According to SevenNet-0 (machine-learned potential), NiAs-type TiS has a volume per atom of 14.9 Å³ per atom. When TiS (P63/mmc) is measured, the volume is 15.18 Å³/atom (diffraction).

According to r2SCAN meta-GGA, CaTiIr [P4/nmm] has a formation energy from the elements of -0.64 eV atom⁻¹.

At the DFT-LDA level, Mn3Fe [Pm-3m] shows a density of states within about 0.2 eV of the Fermi energy of 1.407 states/eV per atom and a mean magnitude of the group velocity on the Fermi surface of 3.291 10⁵ m/s.

According to GGA-PBEsol, Ge2Sb2O [Cmc2_1] has a volume per atom of 23.6 Å³ per atom.

According to GGA-PBEsol, TaTiW2 [Fm-3m] (remark: without LO-TO splitting) has an ω_max(Γ) of 268 cm⁻¹.

According to MACE-MPA-0 (machine-learned potential), SnGe5 [Cm] has a volume per atom of 25.2 Å³ per atom.

At the HSE06 hybrid DFT level, Cd3Zn3Se2Te4 [Cm] (on the lattice of Cd3Zn3S2Te4) shows a calculated energy band gap of 1.29 eV.

According to r2SCAN meta-GGA, Li2BaBiP [I4mm] has a volume per atom of 24.4 Å³ per atom.

According to GGA-PBEsol, Mg2CuSn [P4/mmm] has a ρ(300 K) of 7.7 uOhm cm.

At the r2SCAN meta-GGA level, AgInSe2 [R-3m] (-0.75% biaxial strain in the (11-20) plane) shows a length of lattice vector a of 3.948 Å, a lattice constant c of 19.75 Å, a crystallographic density Dx of 7.064 g cm⁻³, an average nearest-neighbor distance of 2.785 Å, a minimum first-shell distance around Se of 2.764 Å and a maximum first-shell bond length around selenium of 2.862 Å. Measurements on AgInSe2 (α-NaFeO2 type, R-3m) find a = 3.947, c = 19.884 Å (300 K, metastable high-pressure phase at 1 bar). Measurements on unstrained AgInSe2 (chalcopyrite, I-42d) find a density of 5.81 g/cm³ (X-ray).

According to GGA-PBEsol, LaCrO3 [R-3c] (remark: not the ground state; without LO-TO splitting) has an ω_max(Γ) of 694 cm⁻¹.

According to MACE-MPA-0 (machine-learned potential), MnFeB2 [Imm2] has a formation energy from the elements of -0.21 eV atom⁻¹.

At the WC level, Rb2KInBr4 [P2/m] shows a calculated energy band gap of 3.04 eV.

At the GGA-PBEsol level, In2ZrF6 [C2/m] (-2% uniaxial strain along [100]) shows a volume per atom of 18.8 Å³ per atom.

At the r²SCAN+D3(BJ)-ATM level, double perovskite Na2LiAlH6 shows a volume per atom of 9.5 Å³ per atom.

According to HSE12, rutile VO2 (on the lattice of CrO2) has a maximum site-projected spin moment of 0.883 μ_B.